MgTe (P4/nmm) by DD-r²SCANH -> calculated smallest direct gap 3.115 eV [observed: MgTe (F-43m): band gap 3.67 eV (2 K)]
tetragonal ZnLiRbO₂ (No. 119) by HSE06 -> calculated smallest direct gap 4.010 eV
orthorhombic Al₃GaP₂As₂ (No. 38) by HSE06 -> calculated smallest direct gap 2.167 eV
rhombohedral AgCaTeI (No. 166) by HSE06+D3 -> calculated smallest direct gap 2.797 eV
t-HfO₂, +2% strain applied along the [110] axis by TASK -> calculated smallest direct gap 5.928 eV [observed: unstrained HfO2 (monoclinic, P21/c): smallest direct gap 5.61 eV (powder, 300 K, diffuse reflectance)]
SrO2 (Immm) by DD-r²SCANH -> calculated smallest direct gap 6.124 eV
trigonal Mg₂CaTe₃ (No. 164) by PBEsol+D3 -> calculated smallest direct gap 1.813 eV
trigonal TlLiS (No. 156), shear strain of +2.25% between the [0001] and [11̄00] directions by HSEsol -> calculated smallest direct gap 2.477 eV